Crystal	Space group	Case	observed	Functional	Remark	Result
AlZr5C6	C2/m, #12	-	-	r2SCAN	-	mean Al-site bond distance (CN = 6) 2.322 angstrom
CaPt6B2	P6/mmm, #191	at a pressure of 4.5 GPa	-	HSE06	-	calculated E_gap 0.00 eV
NbB2	P6_3/mmc, #194	-	-	HSE06	-	bulk elastic modulus 287 GPa
Hf4RuAlC2	P-6m2, #187	-	-	PET-OMat-S (machine-learned potential)	-	modulus of rigidity (Hill average) 83.35 GPa; polycrystalline Young's modulus (Hill) 211.4 GPa; second-order elastic constant C11 269.1 GPa; second-order elastic constant C12 88.61 GPa; second-order elastic constant C13 88.01 GPa; second-order elastic constant C33 303.9 GPa
La2FeAlO6	P4/mmm	-	-	r2SCAN	-	heat of formation -3.14 eV atom⁻¹
Sn2NbPbO6	P4mm	-	-	r2SCAN	-	heat of formation -1.85 eV atom⁻¹
InP	-	+2.25% shear, axes [001] and [110]	unstrained InP (F-43m): hole mass 0.64 m_e	PBEsol	-	direction-averaged hole mass mh (harmonic mean) 0.120 m_0; energy relative to the unstrained structure 1.763 meV per atom; shear component of the stress tensor 0.987 GPa
RuWO5	C2/c, #15	using the TaWO5 cell parameters	-	PBEsol	-	density of states N(E) averaged over approximately EF ± 0.4 eV 0.547 states/eV per atom
CuCo5	Cmmm, #65	-	-	MACE-MPA-0 (machine-learned potential)	-	bulk elastic modulus 186 GPa
TaZrCo4Mo2	P-4m2, #115	using the TaNbCo4Mo2 cell parameters	-	r2SCAN	-	density of states N(E) averaged over approximately EF ± 0.2 eV 0.921 states/eV per atom
SiGe	P-6m2	+1.5% biaxial strain in the (10-10) plane, other dimensions held	-	TASK	-	direction-averaged hole mass mh (harmonic mean) 0.190 m_0
AgAl2S4	P-42m	-	-	r2SCAN	-	calculated E_gap 0.00 eV
Zn7BeSe7Te	P3m1, #156	-	-	PBEsol	-	atomic volume 22.4 Å^3/atom
ordered W0.5Mo0.5Ni	P4/mmm, #123	-	-	MS2	-	atomic volume 12.9 Å^3/atom
Al2Cu	I4_1/amd, #141	-	Al2Cu (I4/mcm): volume 14.96 Å³/atom (diffraction)	PET-OMAD-S (machine-learned potential)	-	atomic volume 14.7 Å^3/atom
SrPb2	P2_1/m, #11	using the SrSb2 cell parameters	-	r2SCAN	-	calculated E_gap 0.00 eV
In4Ga2Te3Se3	P3m1, #156	-	-	rev-vdW-DF2	-	atomic volume 31.1 Å^3/atom
ordered Ba0.25Ca0.75S	Cmmm, #65	-	-	HSE06	-	bulk elastic modulus 55 GPa
C12Cl8N4S2	C2/m, #12	at a pressure of 3 GPa	-	HISS	-	calculated lowest direct bandgap 1.391 eV
Mo3SSe5	Cm, #8	-0.75% equibiaxial strain in (001)	-	MACE-MPA-0+D3(BJ) (machine-learned potential)	-	energy relative to the unstrained structure 1.002 meV per atom; average in-plane stress (tensile positive) -1.107 GPa
CePt2Zn3	P6/mmm, #191	-	-	PBEsol	-	magnetization M 0.10 μB/atom
Cd2AlIn3S8	R-3m	-	-	PBEsol	-	bulk elastic modulus 75 GPa
ZnN6	C2	-3% biaxial strain in the (001) plane	-	HSE06	-	atomic volume 14.4 Å^3/atom
V5Ge3	P6_3/mcm, #193	+1.5% equibiaxial strain in (0001)	unstrained V5Ge3 (P63/mcm): volume 14.23 Å³/atom (diffraction)	r2SCAN	doubtful	atomic volume 14.5 Å^3/atom